Calculated properties

When BaTiF6 in R-3m is calculated with GW (G0W0 from PBE), the calculated minimum direct band gap is 8.267 eV.
We ran PBE+SOC on tetragonal Ba2CaN2 in I4/mmm and found that its calculated energy gap is 0.0 eV.
When TiSi2C3 in I-4m2 is calculated with DFT-LDA (remark: without LO-TO splitting), the maximum zone-center phonon frequency (no LO-TO splitting) is 832 1/cm.
We ran DFT (PBEsol) on BeO in P42/mnm (+1.5% shear strain between [100] and [001]) and found that its isotropic aggregate V_P is 11.39 km/s, its polycrystalline transverse sound velocity is 6.638 km/s and its Debye temperature from elastic constants is 1138 K. When unstrained BeO (P63mc) is measured, the transverse speed of sound is 7059 m/s (ceramic, 99.5% pure, density 2.86 g/cm3, goniometric acoustic velocity) and the Debye temperature is 1173 K. When unstrained BeO (wurtzite, P63mc) is measured, the longitudinal speed of sound is 12.391 km/s (298 K, Hill average of single-crystal elastic constants, ultrasonic pulse).
When trigonal AlBN2 in P3m1 (uniaxial [1-100] strain of -2.25%, laterally clamped) is calculated with GW (G0W0 from PBE), the calculated minimum direct band gap is 6.767 eV.
We ran r2SCAN meta-GGA on cubic TiNbMoRu in F-43m and found that its calculated energy gap is 0.0 eV.
When rhombohedral RbLuTe2 in R-3m is calculated with DFT (PBEsol), the average electron effective mass is 0.42 m_0.
When wurtzite CuI in P63mc is calculated with DFT (PBEsol), the theoretical density is 6.028 g cm⁻³, the mean nearest-neighbor separation is 2.571 angstrom, the a-axis length is 4.190 angstrom, the c lattice constant is 6.901 angstrom and the avg. NN distance at the I site (4 neighbors) is 2.573 angstrom. Experiment gives it a = 4.31 Å (β (wurtzite), high-temperature phase, stable 402-440 C, high-temperature X-ray diffraction). Experiment gives CuI (F-43m) a density of 5.62 g/cm³ (288 to 298 K).
We ran DFT (PBE) on gamma-TiAl in P4/mmm (+3% biaxial strain in the (001) plane) and found that its mean atomic volume is 17 Å³/atom.
We ran DFT (PBE) on Ag3Sn in Pm-3m and found that its density of electronic states g(E) within roughly 0.2 eV on either side of the Fermi level is 0.334 states/eV per atom and its mean Fermi velocity ⟨v_F⟩ is 10.93 10⁵ m/s.
When zinc-blende CdSe in F-43m (+2.4% biaxial strain in the (111) plane) is calculated with WC, the average electron effective mass is 0.04 m_0. As measured, CdSe (F-43m) has an electron mass of 0.119 m_e (film, doped, 10.5 nm, 4.2 K, cyclotron resonance).
We ran DFT-LDA on B1 lead selenide (-2% uniaxial strain parallel to [001]) and found that its strain-induced change in total energy is 5.328 meV/atom and its tension-positive uniaxial stress is -3.311 GPa.
When rocksalt yttrium arsenide in Fm-3m is calculated with SCAN, the density of electronic states g(E) within roughly 0.4 eV on either side of the Fermi level is 0.081 states/eV per atom.
When tetragonal Ta2Be in I4/mcm is calculated with DFT (PBEsol), the bulk modulus B is 197 GPa.
When tetragonal ordered Hf0.25Zr0.75N in I4/mmm is calculated with r2SCAN meta-GGA, the C33 is 565.9 GPa, the C44 is 127.0 GPa, the Poisson's ratio ν_H in the Hill approximation is 0.250, the isotropic aggregate V_P is 7.393 km/s, the polycrystalline transverse sound velocity is 4.269 km/s and the Debye temperature from elastic constants is 617.3 K.
When Ir2Sb in Fm-3m is calculated with DFT (PBE), the bulk modulus B is 198 GPa.
We ran EAM (force field) on beta1-Cu3Al in Fm-3m (+2.4% biaxial strain in the (001) plane) and found that its strain-induced change in total energy is 13.55 meV/atom and its direction-averaged in-plane stress σ_ip (positive for tension) is 7.866 GPa.
We ran DFT (PBEsol) on trigonal GaBPSb in P3m1 (remark: doubtful) and found that its average high-frequency dielectric constant is 11.47, its direction-averaged lattice contribution to the thermal conductivity at 300 K is 68.80 W/(m K), its lattice thermal conductivity κ_⊥ (normal to c) at 300 K is 76.07 W/(m K), its c-axis κ_lat at 300 K is 54.26 W/(m K), its Tr(κ_L)/3 at 300 K with zero isotopic mass variance is 72.55 W/(m K) and its n_avg (long-wavelength limit, mean over directions) is 3.386.
We ran r2SCAN meta-GGA on hexagonal Zr2RuC in P6_3/mmc and found that its C33 is 336.4 GPa, its C44 is 59.71 GPa, its Poisson's ratio ν_H in the Hill approximation is 0.308, its isotropic aggregate V_P is 6.082 km/s, its polycrystalline transverse sound velocity is 3.204 km/s and its Debye temperature from elastic constants is 426.8 K.
We ran revPBE on trigonal RuAgCu2 in P3m1 and found that its calculated energy gap is 0.0 eV.
When tetragonal Ta3Ru2W in P4/mmm is calculated with DFT (PBEsol), the ρλ figure of merit for basal-plane transport is 10.78 10⁻¹⁶ Ω m², the ρλ product along [001] is 22.60 10⁻¹⁶ Ω m², the Poisson's ratio ν_H in the Hill approximation is 0.344, the isotropic aggregate V_P is 4.928 km/s, the polycrystalline transverse sound velocity is 2.404 km/s and the Debye temperature from elastic constants is 320.1 K.
When fcc lanthanum in Fm-3m ((001) plane strained biaxially by -2%) is calculated with r2SCAN meta-GGA, the density of electronic states g(E) within roughly 0.2 eV on either side of the Fermi level is 1.782 states/eV per atom, the mean Fermi velocity ⟨v_F⟩ is 4.417 10⁵ m/s, the unscreened plasma energy averaged over polarisation directions is 5.624 eV, the in-plane Drude plasma frequency is 5.606 eV, the c-axis Drude plasma frequency is 5.660 eV and the ρ_0λ averaged over transport directions is 7.743 10⁻¹⁶ Ω m².
We ran PBE0 on Ruddlesden-Popper Sr2TiO4 in I4/mmm (-1% uniaxial strain along [001]) and found that its calculated energy gap is 4.2 eV. As measured, unstrained Sr2TiO4 (I4/mmm) has a band gap of 3.52 eV (powder, 295 K, diffuse reflectance).
We ran r2SCAN meta-GGA on tetragonal TiMo3 in P4/mmm (remark: without LO-TO splitting) and found that its maximum zone-center phonon frequency (no LO-TO splitting) is 307 1/cm.
When SiTiN2 in R-3m is calculated with DFT (PBEsol) (remark: without LO-TO splitting), the maximum zone-center phonon frequency (no LO-TO splitting) is 761 1/cm.
We ran GW (G0W0 from PBE) on 2H-AgInO2 in P63/mmc and found that its calculated minimum direct band gap is 2.218 eV. In the lab, AgInO2 (3-layer polytype, R-3m) shows a smallest direct gap of 3.0 eV (powder, diffuse reflectance).
When GaAl3As4 in P3m1 is calculated with GW (G0W0 from PBEsol), the calculated energy gap is 1.9 eV. Experimentally, Ga0.25Al0.75As (alloy, F-43m) has a band gap of 2.0 eV (300 K, indirect, Schottky barrier photoresponse).
When cubic ordered Na1.75Li0.25Se in P-43m is calculated with DFT (PBEsol), the bulk modulus B is 27 GPa.
When α-cristobalite germanium dioxide in P4_12_12 is calculated with DFT (PBEsol) (remark: without LO-TO splitting), the maximum zone-center phonon frequency (no LO-TO splitting) is 908 1/cm. Measurements on GeO2 (rutile, P42/mnm) find a highest zone-centre phonon of 870 cm⁻¹ (single crystal, B2g, Raman).
When tetragonal NbMo3 in P4/mmm is calculated with r2SCAN meta-GGA, the Debye temperature from elastic constants is 437.1 K.
We ran MACE-MPA-0 (machine-learned potential) on tetragonal SrGe4 in I4/mmm and found that its bulk modulus B is 50 GPa.
We ran DFT (PBEsol) on rhombohedral SrHgO2 in R-3m ((0001) plane strained biaxially by -1.5%) and found that its calculated minimum direct band gap is 2.830 eV.